First-principles data

Within LDA, rhombohedral SnU (R-3m) (+2.4% [0001] uniaxial strain, lateral dimensions fixed) (remark: doubtful) is found to have an average v_F of 2.324 10⁵ m/s.

orthorhombic Co6FeMn (Cmmm) was studied in PBEsol (remark: doubtful), where its magnetic moment equals 0.92 μB per atom.

cubic AuBiF6 (Fm-3m) was studied in PBEsol, where its formation energy equals -1.57 eV/atom.

Within r²SCAN+D3(BJ), triclinic C20H20F6O4PS12 (P-1) (under 1 GPa pressure) (remark: doubtful: two programs disagree under rVV10) is found to have a length of lattice vector c of 15.82 angstrom. In the lab, C20H20F6O4PS12 (P-1) shows a = 5.781, b = 9.22, c = 15.784 Å (single crystal, 293 K, single-crystal X-ray diffraction, on the paper's own axes).

tetragonal AsCs2PSr2 (P4mm) was studied in r²SCAN, where its formation energy equals -0.96 eV/atom.

monoclinic hafnium titanate (Pm) was studied in PBEsol, where its volume per atom equals 10.2 Å3/atom.

Within BEEF-vdW, KAc2OsSe6 (Fm-3m) (remark: doubtful: the run may have ended in a false, metastable or unconverged electronic or spin state) is found to have a density of states within about 0.2 eV of the Fermi energy of 1.111 states/eV per atom and a max. atomic spin moment m_s of 0.000 μB.

Within HISS, cubic Nb15Ti (Pm-3m) ((110) biaxial strain, ε = +0.8%) is found to have a density of states within about 0.4 eV of the Fermi energy of 1.163 states/eV per atom, an E(ε) − E(0) of 0.170 meV/atom and a ⟨σ_∥⟩ (tension positive) of 0.617 GPa.

Within HSE12s, tetragonal CdPu3 (P4mm) is found to have a density of states within about 0.4 eV of the Fermi energy of 0.668 states/eV per atom and a max. atomic spin moment m_s of 4.414 μB.

Within r²SCAN+rVV10, Zr2Al3Ni (R-3m) is found to have a formation energy of -0.63 eV/atom.

triclinic FLuO3Se (P-1) ((001) biaxial strain, ε = -0.5%) was studied in r²SCAN, where its volume per atom equals 15.4 Å3/atom.

Within r²SCANh, monoclinic FNS3 (Pc) is found to have a calculated smallest direct gap of 3.054 eV.

orthorhombic PSeV (Immm) ((001) biaxial strain, ε = +0.75%) was studied in r²SCAN, where its density of states within about 0.2 eV of the Fermi energy equals 0.361 states/eV per atom, its spin polarization near E_F equals 58.34 %, its max. atomic spin moment m_s equals 0.946 μB, its E(ε) − E(0) equals 1.035 meV/atom and its ⟨σ_∥⟩ (tension positive) equals 1.698 GPa.

trigonal CoH6K2Mg (P-3m1) was studied in PBEsol (remark: without LO-TO splitting), where its highest optical phonon frequency at Γ equals 1524 1/cm.

Within HSE06, orthorhombic copper selenophosphate (Pmn21) ((001) biaxial strain, ε = -3%) is found to have a calculated smallest direct gap of 1.292 eV. Measurements on unstrained Cu3PSe4 (Pmn21) find a band gap of 1.35 eV (optical band gap).

tetragonal CsLaO6Sn2 (P4/mmm) (uniaxial strain ε = -0.5% along [001]) was studied in r²SCAN+rVV10, where its CBM effective mass equals 0.21 m_0.